Computed values

Formula  Space group  System  observed  Method  Remark  Result
monoclinic carbon dioxide (CO2)  C2/c, monoclinic  -  CO2 (Pa-3): volume 14.82 Å³/atom (150 K, diffraction)  LDA  -  volume per atom 13.0 Å^3/atom
tetragonal Na2AlBO4  I-4, tetragonal  -  -  r²SCAN  doubtful  direction-averaged hole mass m_h (harmonic mean) 2.484 m0
post-perovskite CaPtO3  -  +0.75% [100]/[010] shear strain  -  r²SCAN  -  mean distance to the closest neighbouring atom 2.085 Å; minimum first-shell coordination distance d_min of O 2.019 Å; maximum first-shell O–neighbour separation r_max 2.056 Å
tetragonal BaLuCuCoO5  P4mm, tetragonal  -  -  LDA  -  net magnetization 0.00 μ_B/atom
tetragonal Ti4TaCu5  P4/mmm, tetragonal  -  -  r²SCAN  doubtful: two programs disagree under PBEsol  extinction coefficient κ (λ = 589 nm) 2.763
trigonal Rb2NaTa3O9  P-3m1, trigonal  -  -  DD-PBE0  -  theoretical E_g^dir 3.813 eV
monoclinic RbOsOBr4  C2/m, monoclinic  fixed KOsOBr4 cell  -  r²SCAN+D3(BJ)  -  mean distance to the closest neighbouring atom 2.436 Å; mean bond length between the Rb site and its 8 nearest neighbours 3.348 Å
tetragonal ordered Hf0.8Zr0.2Ir  P4/mmm, tetragonal  -  -  MS-B86bl  -  D(E) averaged from about 0.2 eV below to about 0.2 eV above E_F 0.714 states/eV per atom
gamma-SeO2  Pmc21  -  -  r²SCAN  -  theoretical E_g^dir 4.209 eV
orthorhombic silver antimony sulfide (AgSbS2)  Pnma, orthorhombic  at p = 3 GPa  AgSbS2 (phase not stated) at ambient pressure: band gap 1.72 eV  GLLB-SC  -  theoretical band gap E_g 2.57 eV
orthorhombic SrPbGeSe4  Ama2, orthorhombic  +3.6% [100]/[010] shear strain  -  rMGGAC  -  theoretical band gap E_g 2.13 eV
orthorhombic Ba3SiCl2  Immm, orthorhombic  -  -  PBEsol  -  heat of formation -1.48 eV/atom
monoclinic SnGe2SSe5  Cm, monoclinic  -  -  rev-vdW-DF2  -  volume per atom 23.7 Å^3/atom
C7H10N2O2  P-1  at 6 GPa  -  r²SCAN+D3(BJ)  -  lowest Γ-point phonon frequency excluding acoustic modes (imaginary reported as negative) 103.2 cm-1
hexagonal Co6TiSi4  P-6m2, hexagonal  at p = 8 GPa  -  HSE06  -  D(E) averaged from about 0.4 eV below to about 0.4 eV above E_F 0.322 states/eV per atom
orthorhombic RbNa2Bi  Pmmn, orthorhombic  -  -  WC  -  lowest Γ-point phonon frequency excluding acoustic modes (imaginary reported as negative) 42.88 cm-1
trigonal ordered GaSb0.5P0.5As  P3m1, trigonal  fixed Ga2AlPAs2 cell  -  PBEsol+D3  -  D(E) averaged from about 0.4 eV below to about 0.4 eV above E_F 0.235 states/eV per atom
monoclinic Cr3AgO8  C2/m, monoclinic  -  -  LDA  -  net magnetization 0.25 μ_B/atom
tetragonal Ta4Mn3  I4/mmm, tetragonal  -  -  PBEsol  -  heat of formation -0.24 eV/atom
monoclinic gallium(II) bromide (GaBr2)  C2/m, monoclinic  at p = 1.5 GPa  -  G0W0+BSE  -  median of the energy distribution of optical transitions 7.564 eV
MoNi4  I4/m  +2% biaxial strain in the (110) plane  unstrained MoNi4 (I4/m): volume 11.66 Å³/atom (diffraction)  PBEsol  -  volume per atom 11.4 Å^3/atom
triclinic ordered KSn2Se0.5S3.5  P1, triclinic  +1% (010) biaxial strain  -  PET-OMAD-S (machine-learned potential)  -  energy difference ΔE with respect to the unstrained lattice 0.775 meV atom⁻¹; average in-plane stress (tensile positive) 0.414 GPa
CuPt-ordered In2PAs  R3m  -  -  r²SCAN  -  volume per atom 27.1 Å^3/atom
hexagonal MoPt5  P-62m, hexagonal  -  -  TM  -  D(E) averaged from about 0.2 eV below to about 0.2 eV above E_F 1.193 states/eV per atom